hybrid DFT (HSE06) predicts that rhombohedral magnesium titanium selenide (MgTiSe3) in R-3, No. 148 has a calculated electronic band gap of 1.10 eV.
DFT (r2SCAN) gives anatase hafnium oxide a min. optical phonon freq. at Γ (imag. as negative) of 119.5 1/cm.
DFT (LDA) gives wurtzite cadmium oxide in P63mc, No. 186 (+4.5% equibiaxial strain in (10-10), other strain components zero) (remark: without LO-TO splitting) a highest optical phonon frequency at Γ of 407 1/cm. Experimentally, unstrained CdO (rocksalt, Fm-3m) has a highest zone-centre phonon of 262 cm⁻¹ (infrared measurements).
DFT (r2SCAN) predicts that monoclinic Cu2HgSnSe3Te in Cm, No. 8 ((010) biaxial strain, ε = -1%) has a d_max from Se to its first coordination shell of 2.700 Å and a strain perpendicular to the (010) plane of 0.914 %.
DFT-PBEsol predicts that MgGd3O in R-3m has a ΔE_f of -1.24 eV/atom.
DFT-PBEsol gives tetragonal Mg2ZrPt3 intermetallic in P4/mmm, No. 123 (using the Mg2TaPt3 cell parameters) a bulk resistivity at room temperature of 8.8 μΩ cm.
DFT-PBEsol predicts that Pd2NiSn4 in R-3m has a bulk modulus K of 108 GPa.
PBEsol+SOC gives monoclinic MnFePt4Ni4 intermetallic in P2/m, No. 10 (remark: not the ground state) an average DOS within approximately ±0.4 eV of the Fermi level of 1.306 states/eV per atom, a largest on-site spin moment of 3.262 Bohr magnetons and a maximum absolute site-resolved orbital moment m_orb of 0.053 Bohr magnetons.
PET-MAD-S 1.6 (machine-learned potential) gives orthorhombic scandium zirconium nitride (ScZr2N3) in Immm, No. 71 an average volume per atom of 11.8 Å^3/atom.
DFT (LDA) gives half-Heusler ZrIrSb a harmonic mean of the directional hole effective masses of 0.367 mₑ, a Voigt–Reuss–Hill shear modulus of 77.27 GPa, a Young's modulus E in the Hill approximation of 201.8 GPa, a C11 of 269.9 GPa and a C12 of 125.2 GPa.
MACE-MPA-0 (machine-learned potential) predicts that rhombohedral Ta2Ti3Mn intermetallic in R-3m, No. 166 (remark: without LO-TO splitting) has a highest optical phonon frequency at Γ of 276 1/cm.
hybrid DFT (HSE06) gives ZnSiN2 in I-42d an average volume per atom of 10.2 Å^3/atom.
r2SCAN+rVV10 gives 2H-WTe2 in P63/mmc (+1.6% uniaxial strain along [0001]) a strain energy E_s of 0.799 meV/atom and a tension-positive uniaxial stress of 0.598 GPa.
rVV10 gives HfZrSe2Te2 in P-3m1 an average volume per atom of 28.5 Å^3/atom.
HISS+SOC predicts that orthorhombic MgSc2Hf intermetallic in Cmmm, No. 65 has an average DOS within approximately ±0.4 eV of the Fermi level of 0.672 states/eV per atom.
DFT-PBEsol gives hexagonal TiNiCuAl intermetallic in P63mc, No. 186 a bulk modulus K of 158 GPa.
PET-OMAD-S (machine-learned potential) gives orthorhombic LaGe (lanthanum monogermanide) in Pnma, No. 62 (remark: without LO-TO splitting) a highest optical phonon frequency at Γ of 159 1/cm.
DFT (r2SCAN) gives monoclinic La4PAsSb2 in P2/m, No. 10 (under uniaxial strain of -0.5% in the [001] direction) a min. optical phonon freq. at Γ (imag. as negative) of 69.46 1/cm.
DFT-PBEsol predicts that monoclinic lanthanum indium bismuth telluride (LaIn2BiTe4) in P2/m, No. 10 has a bulk modulus K of 32 GPa.
rVV10 gives rhombohedral LuFClI in R3m, No. 160 (remark: without LO-TO splitting) a highest optical phonon frequency at Γ of 336 1/cm.
DFT (r2SCAN) gives tetragonal Ta4TiW5 intermetallic in P4/mmm, No. 123 an average DOS within approximately ±0.2 eV of the Fermi level of 0.896 states/eV per atom.
DFT (r2SCAN) gives tetragonal Rb2NbO3F in I4mm, No. 107 a ΔE_f of -2.79 eV/atom.
MS2 predicts that triclinic Na2InSbIBr5 in P1, No. 1 (remark: doubtful: it includes the strain energy of another functional's geometry) has a ΔE_f of -1.04 eV/atom.
optPBE-vdW predicts that AgMg2GaO4 in I-42m has a calculated electronic band gap of 0.95 eV.
DFT (r2SCAN) predicts that monoclinic Cs2SiS3 in C2/m, No. 12 (under uniaxial strain of -2.25% in the [010] direction) has an average volume per atom of 33.3 Å^3/atom.
DFT-PBEsol gives tetragonal LaNb2Ru3 intermetallic in P4/mmm, No. 123 ((100) biaxial strain, ε = +0.8%) a calculated electronic band gap of 0.00 eV.
DFT (r2SCAN) predicts that LaYV2O8 in I-4m2 has an electron band mass of 1.22 mₑ.
PBEsol+DMFT gives rhombohedral MnCo4Ga3 intermetallic in R-3m, No. 166 ((0001) biaxial strain, ε = -3.6%) a calculated electronic band gap of 0.00 eV.
optB88-vdW predicts that trigonal CdPbSeTe in P3m1, No. 156 (remark: doubtful: it includes the strain energy of another functional's geometry) has a ΔE_f of -0.29 eV/atom.
DFT-PBEsol predicts that tetragonal AgAl3As2Se2 in P-4m2, No. 115 (remark: doubtful) has a one-third of the trace of the high-frequency dielectric tensor of 8.454 and a direction-averaged n(0) of 2.908.
DFT-PBEsol gives triclinic Ga4AlAs2N3 in P1, No. 1 an electron band mass of 0.09 mₑ.
hybrid DFT (HSE06) gives monoclinic SbNO in Cc, No. 9 (+1% equibiaxial strain in (001), other strain components zero) a calculated E_g (direct) of 3.078 eV, a strain energy E_s of 0.760 meV/atom and a mean biaxial stress (tension positive) of 0.582 GPa.